Computed values

compound; space group; system; functional; remark; result; measured
FePd2Ni; P2/m; at 4 GPa; PBEsol+DMFT; -; "largest lasting moment of a d shell in the paramagnet 2.817 μB; largest instantaneous moment of a d shell 2.951 μB"; -
CoCuAuAgSn4; Cm; -; HSE06 hybrid DFT; doubtful: it includes the strain energy of another functional's geometry; formation energy 0.00 eV per atom; -
Ru4Ag2CuNi5; Cm; Cm order with 22% unlike pairs; PET-OMat-S (machine-learned potential); -; formation energy 0.39 eV per atom; -
TiMn2Fe5; I4/mmm; (001) biaxial strain, ε = -3%; PBEsol+DMFT; -; "largest lasting moment of a d shell in the paramagnet 2.550 μB; largest instantaneous moment of a d shell 3.063 μB"; -
calcium pyroniobate (Ca2Nb2O7); C2/m; -; rSCAN; doubtful: it includes the strain energy of another functional's geometry; formation energy -3.10 eV per atom; Ca2Nb2O7 (P21): formation enthalpy -3346 kJ/mol (298.15 K)
WMo2TaO8; P2/m; applied [100]–[001] shear of +1.12%; HSE06 hybrid DFT; -; density of states within about 0.4 eV of the Fermi level 0.251 states/eV per atom; -
BaMnZnF6; P312; -; B3LYP; -; largest spin moment on one atom 4.617 μB; -
ordered Pb2ZnSe1.5Te1.5; C2/m; external pressure of 4.5 GPa; r2SCAN meta-GGA; -; "lattice constant a 18.28 Å; lattice constant b 4.162 Å; lattice constant c 8.514 Å; density 8.284 g/cm³; mean distance to the nearest neighbour 2.847 Å; shortest distance from Pb to its first shell of neighbours 2.933 Å"; -
LaCuO3; Pm-3m; -; HSE12s; -; volume 11.1 Å³ per atom; LaCuO3 (P4/mmm): volume 11.59 Å³/atom (diffraction)
C18H22N2O4; P-1; -; DFT-LDA; -; calculated band gap 3.65 eV; -
ZrNbMn2; I41/amd; spins antiparallel between neighbouring (001) planes; r2SCAN meta-GGA; -; net magnetic moment 0.00 μB per atom; -
W2Ru5Pt; Amm2; -; r2SCAN meta-GGA; -; volume 14.2 Å³ per atom; -
Mg2HgZn2Te5; R3m; -; HSE12; -; calculated band gap 1.70 eV; -
Ba2PdCu3Ga4; P-4m2; -; DFT (PBEsol); without LO-TO splitting; highest zone-center phonon frequency 210 cm⁻¹; -
KAgC2N2; R-3m; uniaxial strain ε = -3% along [1-100]; DFT (PBEsol); -; mean transverse strain 0.787 %; -
NaClF6; R-3; -; r2SCAN meta-GGA; -; "onset of strong absorption (10 per μm) 3.198 eV; reflectance at 589 nm 13.19 %; refractive index at 589 nm 2.141; extinction coefficient at 589 nm 0.000"; -